[DFT-r2SCAN] ordered Si₂.₅Ge₁.₅C (R3m, no. 160): ΔH_f = 0.34 eV atom⁻¹
[DFT (LDA)] NbNiCuAl (F-43m, no. 216): C44 = 91.78 GPa, Poisson's ratio from the Hill-averaged bulk and shear moduli = 0.368, longitudinal wave velocity of the polycrystalline aggregate = 5.950 km s⁻¹, polycrystalline shear wave velocity = 2.720 km s⁻¹, Debye temperature derived from elastic moduli = 388.3 K
[HSE12s+SOC] NaLa2TaO6 (P21/c), -0.8% biaxial strain in the (010) plane: computed E_g = 5.97 eV
[DFT-PBEsol] Cu₂GeS₃ (copper germanium sulphide) (Imm2, no. 44), +1.2% uniaxial strain along [001]: lowest Γ-point phonon frequency excluding acoustic modes (imaginary reported as negative) = 68.82 1/cm
[BEEF-vdW] VTaCB (P-6m2, no. 187): ρλ figure of merit for basal-plane transport = 20.76 10⁻¹⁶ Ω m², (ρλ)_c = 10.75 10⁻¹⁶ Ω m²
[DFT-r2SCAN] Mo₂RuNi (Pmm2, no. 25): mean atomic volume = 13.8 Å3/atom
[DFT-HSE06] Hf5W (P4/mmm) (remark: without LO-TO splitting): ω_max(Γ) = 146 1/cm
[BEEF-vdW] RbCuTe (P6₃/mmc, no. 194): mean atomic volume = 33.0 Å3/atom
[r2SCAN+D3(BJ)] ZrHf₂S₂Se₄ (P3m1, no. 156), on the lattice of ZrPt2S2Se4: ⟨d_NN⟩ = 2.587 Å, mean Hf-site bond distance (CN = 6) = 2.605 Å
[DFT-PBEsol] Lu2AlSn3O6 (C2/m): lowest Γ-point phonon frequency excluding acoustic modes (imaginary reported as negative) = 44.07 1/cm
[DFT-r2SCAN] δ-hafnium(III) nitride, +1% biaxial strain in the (111) plane: N(E) within ~0.2 eV of E_F = 0.297 states/eV per atom, average Fermi velocity = 11.00 10⁵ m/s, directionally averaged bare plasma frequency = 9.190 eV, ω_p (basal plane) = 9.211 eV, ω_p ∥ c = 9.147 eV, direction-averaged ρλ = 6.746 10⁻¹⁶ Ω m²; vs experimental value: HfN (Fm-3m): plasma energy 7.3 eV (film, 295 K, Drude-Lorentz fit to published optical spectra), plasma energy 8.09 eV (film, 295 K, Drude-Lorentz fit to published optical spectra), plasma energy 8.01 eV (film, 295 K, Drude-Lorentz fit to published optical spectra)
[DFT-r2SCAN] LiBa₄AuC₂O₁₀ (I-42m, no. 121): static k value = 14.8